First-principles data

ZnSnPAs (space group Pmm2, #25), +1% strain along the [010] axis, no transverse cell relaxation by PBE -> lowest q = 0 optical phonon frequency ν_opt (minus sign if imaginary) 66.75 1/cm
GaP (space group I4mm, #107), under 1.5 GPa pressure by rVV10 -> lowest q = 0 optical phonon frequency ν_opt (minus sign if imaginary) 187.6 1/cm
ThCr2Si2-type YIr2Si2 by PBE -> lowest q = 0 optical phonon frequency ν_opt (minus sign if imaginary) 105.1 1/cm
BiAlO3 (space group P63/mmc) by PET-OMat-S (machine-learned potential) -> lowest q = 0 optical phonon frequency ν_opt (minus sign if imaginary) 54.95 1/cm
CoNi3W8 (space group Pm-3m, #221) by SevenNet-0 (machine-learned potential) -> lowest q = 0 optical phonon frequency ν_opt (minus sign if imaginary) -60.71 1/cm
C (space group Fd-3m, #227), -1.5% strain applied along the [110] axis by r2SCAN -> lowest q = 0 optical phonon frequency ν_opt (minus sign if imaginary) 1322 1/cm, relative permittivity εr (electronic contribution, averaged over directions) 5.761, directionally averaged long-wavelength refractive index 2.400 [lab value: unstrained C (Fd-3m): electronic permittivity 5.7; unstrained C (diamond, Fd-3m): refractive index 2.42 (average index)]
hexagonal La2O3 by r2SCAN -> lowest q = 0 optical phonon frequency ν_opt (minus sign if imaginary) 102.2 1/cm
ordered Si0.5Ge0.5 (space group Imm2, #44), biaxial ε∥ = -1.5%, (100) plane by GFN1-xTB (tight binding) -> lowest q = 0 optical phonon frequency ν_opt (minus sign if imaginary) 78.35 1/cm
ordered Sn0.25Si0.75 (space group Fmm2, #42), biaxial ε∥ = -0.75%, (010) plane by PBEsol -> lowest q = 0 optical phonon frequency ν_opt (minus sign if imaginary) 84.96 1/cm
ZnSnPBi (space group Pmm2, #25) by MACE-MPA-0 (machine-learned potential) -> lowest q = 0 optical phonon frequency ν_opt (minus sign if imaginary) 17.54 1/cm
PbCdI4 (space group P3m1), +1.2% biaxial strain in the (0001) plane by PET-OMAD-S+D3(BJ) (machine-learned potential) -> lowest q = 0 optical phonon frequency ν_opt (minus sign if imaginary) 20.62 1/cm
SrCaPt10 (space group P6/mmm) by PET-MAD-S 1.6 (machine-learned potential) -> lowest q = 0 optical phonon frequency ν_opt (minus sign if imaginary) 53.12 1/cm
alpha-GeTe (space group R3m, #160), under 3 GPa pressure by LDA -> lowest q = 0 optical phonon frequency ν_opt (minus sign if imaginary) 73.78 1/cm
AlN by r2SCAN -> lowest q = 0 optical phonon frequency ν_opt (minus sign if imaginary) 250.4 1/cm
GaAlN2 (space group P3m1), +1.5% uniaxial strain along [1-100], other dimensions held by PET-OMat-S+D3(BJ) (machine-learned potential) -> lowest q = 0 optical phonon frequency ν_opt (minus sign if imaginary) 182.3 1/cm
Pt2Pd3Ge2Si3 (space group P3m1, #156) by SevenNet-0 (machine-learned potential) (remark: doubtful: it relaxed to a cell whose proportions differ from the given one's by over 8%) -> lowest q = 0 optical phonon frequency ν_opt (minus sign if imaginary) 39.98 1/cm